First-principles data

Calculations on a neutral Zr_Hf center (site 1 of 2) in orthorhombic ordered Hf0.75Zr0.25O2 in Pmm2, orthorhombic (48-atom supercell) with GGA-PBEsol yield a mean outward shift of the defect site's first shell of neighbours of 0.009 Å and a largest shift of a host atom of 0.009 Å. Experimentally, ScCuS2 (P3m1) has a band gap of 1.8 eV (optical absorption). With LAK, we obtain for trigonal ScCuS2 in P3m1, trigonal a theoretical band gap of 1.19 eV. Calculations on tetragonal ordered ThSi0.5Ge0.5O4 in I-4m2, tetragonal with GGA-PBEsol yield a bulk modulus of 170 GPa. With DFT-LDA, we obtain for Pb substituting for Al (next to 1 As and 3 P) in Al4P3As in Amm2 (1 in 16) (remark: doubtful: it includes the strain energy of another functional's geometry) a substitution energy of 2.40 eV. When H4FeO2Cl2 (C2/m) is measured, the volume is 12.06 Å³/atom (diffraction). Calculations on rokühnite (H4FeO2Cl2) with GGA-PBE yield a volume of 13.1 Å³/atom. With GGA-PBEsol, we obtain for rhombohedral Li3Al2 in R-3m, rhombohedral a theoretical band gap of 0.00 eV. With DFT-LDA, we obtain for the (110) face of tetragonal LaAlGe in I41md, tetragonal (6.2 Å slab) (remark: doubtful: it includes the strain energy of another functional's geometry) a surface energy of 1.15 J/m2. Calculations on tetragonal SrAl4 in I4/mmm, tetragonal with RPBE yield a density of states within about 0.2 eV of the Fermi level of 0.246 states/eV per atom. With HSE06@PBE, we obtain for the (11-20) face of trigonal ordered In0.5Al0.5P0.5As0.5 in P3m1, trigonal (8.2 Å slab) a theoretical smallest direct gap of 2.143 eV. Calculations on the (11-20) face of trigonal AlB3N4 in P3m1, trigonal (6.8 Å slab) with GGA-PBE yield a surface energy of 0.82 J/m2. With DFT-LDA, we obtain for CaZnSi2O6 clinopyroxene (remark: doubtful: it includes the strain energy of another functional's geometry) a formation energy of -2.91 eV/atom. With GGA-PBE, we obtain for the (001) face of rock-salt VC (18.5 Å slab) a density of states within about 0.2 eV of the Fermi level of 0.544 states/eV per atom. With GGA-PBE, we obtain for hexagonal TiTaSi2 in P-6m2, hexagonal (remark: doubtful: it includes the strain energy of another functional's geometry) a formation energy of -0.38 eV/atom. Calculations on the (11-20) face of CuPt-ordered In0.5Ga0.5Sb in R3m, rhombohedral (11.4 Å slab) with PBE+D3(BJ) yield an ionization energy of 4.52 eV. With GGA-PBE, we obtain for hexagonal ordered Hf0.5Zr0.5 in P-6m2, hexagonal a density of states within about 0.4 eV of the Fermi level of 1.009 states/eV per atom. With HSE06@PBE, we obtain for a Te_S center (site 2 of 5) in trigonal Sn3S5Se in P3m1, trigonal (1 out of 20) a theoretical widest gap near the Fermi level of 1.367 eV and a theoretical gap between filled and empty levels of 1.367 eV. Calculations on a neutral V_As center in orthorhombic ordered In0.5Ga0.5P0.5As0.5 in I212121, orthorhombic (32-atom cell, chemical potentials of the pure elements) with GGA-PBEsol yield a formation energy of 2.64 eV. With GGA-PBEsol, we obtain for rhombohedral Ta2MoN3 in R32, rhombohedral a formation energy of -1.09 eV/atom. Calculations on the (110) face of zinc-blende GaBi (6.7 Å slab) with r²SCAN yield a work function of 4.25 eV. In the lab, bulk BAs (F-43m) shows a smallest direct gap of 4.12 eV (298 K, ellipsometry). Calculations on a two-dimensional (2D) nanosheet of hexagonal BAs in P63/mmc, hexagonal (thickness of 4 layers) with HSE yield a theoretical smallest direct gap of 0.389 eV. In experiments on CuCl (F-43m), the band gap is 3.4 eV (0 K). Calculations on zinc-blende CuCl in F-43m, cubic with HSE (remark: doubtful: the cells may differ in a second way, such as a distortion that only some of them made, so their differences needn't come from the stated change) yield a theoretical band gap of 2.35 eV. Calculations on the (010) face of orthorhombic Ti2HfCN2 in Imm2, orthorhombic (4.3 Å slab) with optB88-vdW yield a density of states within about 0.2 eV of the Fermi level of 0.492 states/eV per atom. Calculations on the (11-20) face of hexagonal La2NiSi3 in P-6m2, hexagonal (4.0 Å slab) with GGA-PBE yield a density of states within about 0.2 eV of the Fermi level of 0.773 states/eV per atom. Calculations on the (110) face of cubic Ba2AgSb in Fm-3m, cubic (5.9 Å slab) with PBE+D3(BJ) yield an electron affinity of 1.95 eV. Calculations on the (11-20) surface of 2H-CuInO2 in P63/mmc (8.3 Å film) with PBE+D4 yield an ionization energy of 4.45 eV. In experiments on GaP0.25As0.75 (alloy, F-43m), the band gap is 1.72 eV (film, photoluminescence). With GGA-PBEsol, we obtain for a Zn_Ga center (site 1 of 4) in rhombohedral ordered GaP0.25As0.75 in R3m, rhombohedral (25% Zn substitution) a theoretical widest gap near the Fermi level of 0.318 eV and a theoretical gap between filled and empty levels of 0.000 eV. With GGA-PBE, we obtain for the (010) face of monoclinic Ag2CuSn in P21/m, monoclinic (6.9 Å slab) a work function of 4.32 eV. With GGA-PBE, we obtain for trigonal K2Pb7 in P-3m1, trigonal a volume of 36.5 Å³/atom. With GGA-PBEsol, we obtain for a Cu_Ir center in rhombohedral IrCo3GeSi3 in R3, rhombohedral (1 out of 4) a substitution energy of 1.35 eV. With revPBE, we obtain for a sheet of GeS an electron affinity of 3.16 eV. With GGA-PBEsol, we obtain for the (010) face of orthorhombic ScGe in Cmcm, orthorhombic (10.0 Å slab) a density of states within about 0.2 eV of the Fermi level of 0.548 states/eV per atom. As measured, bulk IrO2 (rutile, P42/mnm) has a band gap of 0 eV (metallic, no gap). With vdW-DF2, we obtain for the (110) face of pyrite-type IrO2 (3.4 Å slab) a theoretical band gap of 0.00 eV.